Simulation summary

## cubic BP, +2.4% uniaxial strain along [111]
GW (G₀W₀@PBEsol) results
calculated minimum direct band gap: 3.880 eV
experiment: BP (F-43m): smallest direct gap 4.25 eV (film, photo- and electroreflectance)

## cubic Ni4Lu3YSb4 in P-43m
PBE0 results
calculated energy band gap: 1.14 eV